Benchmark for Gd3Ga5O12 (Ia-3d)

Transverse speed of sound: calculated: r²SCAN 3.49 km/s; DFT-LDA 3.41 km/s; GGA-PBE 3.34 km/s; RPBE 3.3 km/s; BEEF-vdW 3.36 km/s; BLYP 3.35 km/s; optB88-vdW 3.37 km/s; vdW-DF2 3.33 km/s; rVV10 3.34 km/s; GGA-PBEsol 3.36 km/s; PBE+D3 3.35 km/s; optB86b-vdW 3.37 km/s; r2SCAN+rVV10 3.49 km/s; vdW-DF3-opt2 3.37 km/s | expt.: 3.528 km/s (garnet, single crystal, 293 K, Hill average of single-crystal constants, adiabatic, ultrasonic pulse); 3.529 km/s (garnet, single crystal, 298 K, Hill average of single-crystal constants, adiabatic, ultrasonic pulse)
Band gap: calculated: PBE0 5.89 eV; GGA-PBEsol 3.25 eV; PBE+D3 3.28 eV; vdW-DF3-opt2 3.22 eV; GGA-PBE 3.13 eV; r²SCAN 4.05 eV; DFT-LDA 3.42 eV; r2SCAN+U, with Gd³⁺ and U = 5 eV, on the r2SCAN structure 3.97 eV; RPBE 3.11 eV; HSE 5.17 eV; r2SCAN+D4 4.10 eV; rev-vdW-DF2 3.21 eV; BEEF-vdW 3.17 eV; HSEsol 5.23 eV | expt.: 5.66 eV (single crystal, spectroscopic ellipsometry and transmittance); 5.7 eV (garnet, 298 K)
C12: calculated: rVV10 106 GPa; GGA-PBE 103 GPa; r²SCAN 118 GPa; optB86b-vdW 112 GPa; vdW-DF2 92.3 GPa; DFT-LDA 127 GPa; GGA-PBEsol 115.6 GPa; revPBE+D3 107 GPa; B3LYP 108 GPa; AM05 112 GPa; PBE0 116 GPa; PBE+D3 109 GPa; HSE 115 GPa; PET-OMat-S (machine-learned potential) 101.9 GPa | expt.: 116.01 GPa (garnet, single crystal, 293 K)
Poisson's ratio: calculated: vdW-DF2 0.276; DFT-LDA 0.297; AM05 0.287; GGA-PBEsol 0.292; RPBE 0.275; PET-OMat-S (machine-learned potential) 0.281; GGA-PBE 0.283; BLYP 0.274; PBE0 0.281; vdW-DF-cx 0.292; B3LYP 0.275; r²SCAN 0.286; HSE 0.281; r2SCAN+D3 0.288 | expt.: 0.28 (garnet, single crystal); 0.282 (garnet, single crystal, 293 K, Hill average of single-crystal constants, adiabatic, ultrasonic pulse); 0.281 (garnet, 298 K, Hill average of single-crystal stiffnesses)
Highest zone-center phonon (calculated without LO-TO splitting): calculated: r²SCAN 734 cm⁻¹ | expt.: 740.4 cm⁻¹ (295 K, Raman)
Bulk modulus: calculated: rev-vdW-DF2 160 GPa; vdW-DF2 137 GPa; DFT-LDA 182 GPa; revPBE+D3 156 GPa; GGA-PBEsol 166.9 GPa; HSEsol 183 GPa; PBE+D3 159 GPa; GGA-PBE 151 GPa; HSE 171 GPa; r²SCAN 173 GPa; AM05 162 GPa; PBE0 172 GPa; r2SCAN+D3 177 GPa; BLYP 141 GPa | expt.: 169 GPa (X-ray diffraction in a diamond-anvil cell to 10.2 GPa); 171 GPa (garnet)
Thermal expansion at 300 K: calculated: r²SCAN 7.1 10⁻⁶/K | expt.: 8 10⁻⁶/K (garnet); 9.5 10⁻⁶/K (garnet, single crystal, 300 K); 8.3 10⁻⁶/K (garnet); 7.24 10⁻⁶/K (300 K)
Shear modulus: calculated: rev-vdW-DF2 79.2 GPa; vdW-DF3-opt2 79.7 GPa; GGA-PBEsol 80.5 GPa; DFT-LDA 85.5 GPa; r²SCAN 86.61 GPa; GGA-PBE 76.4 GPa; RPBE 72.6 GPa; r2SCAN+D4 87.5 GPa; revPBE 73.6 GPa; vdW-DF-cx 80 GPa; revPBE+D3 77.9 GPa; HSE 87.8 GPa; PBE0 88 GPa; BEEF-vdW 76.3 GPa | expt.: 88.25 GPa (garnet, single crystal, 298 K, Hill average of single-crystal constants, adiabatic, ultrasonic pulse); 88 GPa (garnet, single crystal, average from measured elastic constants, Brillouin scattering)
C11: calculated: r2SCAN+D4 290 GPa; HSE 282 GPa; BEEF-vdW 241 GPa; RPBE 226 GPa; GGA-PBEsol 269 GPa; r2SCANh 294 GPa; DFT-LDA 293 GPa; GGA-PBE 246 GPa; vdW-DF-cx 267 GPa; r2SCAN+rVV10 291 GPa; r²SCAN 284 GPa; rev-vdW-DF2 260 GPa; PBE0 284 GPa; optB88-vdW 259 GPa | expt.: 287 GPa (garnet); 285.9 GPa (garnet, single crystal, 293 K); 287.03 GPa (garnet, single crystal, 293 K); 285.7 GPa (garnet, single crystal, 293 K, sample labelled [100])
Longitudinal speed of sound: calculated: GGA-PBEsol 6.2 km/s; BEEF-vdW 6.04 km/s; vdW-DF2 5.99 km/s; r2SCAN+rVV10 6.42 km/s; BLYP 6.01 km/s; DFT-LDA 6.34 km/s; vdW-DF3-opt2 6.18 km/s; optB88-vdW 6.17 km/s; r2SCAN+D3 6.41 km/s; PBE+D3 6.13 km/s; optB86b-vdW 6.18 km/s; PET-OMat-S (machine-learned potential) 6.08 km/s; r²SCAN 6.38 km/s; GGA-PBE 6.06 km/s | expt.: 6.393 km/s (garnet, single crystal, 298 K, Hill average of single-crystal constants, adiabatic, ultrasonic pulse); 6.4 km/s (garnet, single crystal, 293 K, Hill average of single-crystal constants, adiabatic, ultrasonic pulse)